Computed values

## Ru2 Tb5 Te2 (space group Cmce, No. 64)
DFT-r2SCAN results
remark: 4f moments left out
magnetization M: 0.00 Bohr magnetons per atom

## K2CaP2O6 (space group C2/m)
DFT-HSE06 results
computed E_g (direct): 7.22 eV

## (110)-oriented Ag1 In1 Te4 Zn2 surface (space group I-4, No. 82)
DFT-r2SCAN results
remark: may be polar
surface energy γ: 0.35 J/m^2

## Ga1 Hf2 (space group I4/mcm, No. 140)
Eliashberg theory (on r2SCAN's linear response, with PBEsol's spin-orbit correction) results
r2SCAN superconducting coherence length in the clean limit, including any spin-orbit correction: 214 nm
λ_ep⟨(ħω)²⟩: 116 meV²
ω_log (r2SCAN, with any SOC correction): 12.6 meV

## digenite (Cu₉S₅)
DFT-r2SCAN results
average volume per atom: 14.7 Å³/atom
experimental value: volume 15.33 Å³/atom (diffraction)

## Ba3 Ir2 O9 (space group R-3c, No. 167), double counting: following, kelvin: 600
r2SCAN+DMFT at 600 K results
relative DMFT spectral weight of the magnetic ions at the poorer gap edge (taken as 0 for no gap or a gap set by a wide band): 0.00 %

## spinel manganese gallate
DFT-HSE06 results
computed E_gap: 3.20 eV

## Br4 I1 Ta1 (space group Pmmn, No. 59)
DFT-r2SCAN results
magnetization M: 0.00 Bohr magnetons per atom

## Pu2 Sn1 (space group P6₃/mmc, No. 194)
DFT-r2SCAN results
formation energy per atom: -0.59 eV/atom

## Ge1 Y2 (space group P-62m, No. 189)
r2SCAN+rVV10 results
magnetization M: 0.66 Bohr magnetons per atom

## neodymium(III) arsenate (space group I4₁/a, No. 88)
DFT-r2SCAN results
remark: without LO-TO splitting
highest optical phonon frequency at Γ: 833 cm^-1

## Ge1 Se1 Th1 (space group I4/mmm, No. 139)
DFT-PBEsol results
electron-phonon-coupling-weighted log-average phonon energy: 9.9 meV
London penetration depth λ_L in the clean limit: 59 nm
ξ_0 (clean limit): 1684 nm
spread of SC gap Δ(k) over the FS: 156 %
λ_ep⟨(ħω)²⟩: 69 meV²

## Cu1 In1 Si1 Te4 (space group I-4, No. 82)
r2SCAN+rVV10 results
shear modulus G: 21 GPa
Young's modulus (Y): 53 GPa

## Ga1 Ge1 Mg2 Rh4 (space group P4/mmm, No. 123)
DFT-r2SCAN results
shear modulus G: 93 GPa
Young's modulus (Y): 238 GPa

## Be4 Re1 V1 (space group F-43m, No. 216)
G0W0@r2SCAN results
inelastic lifetime τ of 2 eV electrons in the G0W0 approximation: 7.2 fs
electron λ_inel (2 eV, G₀W₀): 3.0 nm
electron λ_inel (5 eV, G₀W₀): 1.1 nm
inelastic lifetime τ of 2 eV holes in the G0W0 approximation: 11.2 fs
inelastic mean free path (IMFP) of 2 eV holes from G₀W₀: 2.7 nm

## Ag2 Se2 Te1 (space group Cmc2₁, No. 36)
r2SCAN+rVV10 results
magnetization M: 0.00 Bohr magnetons per atom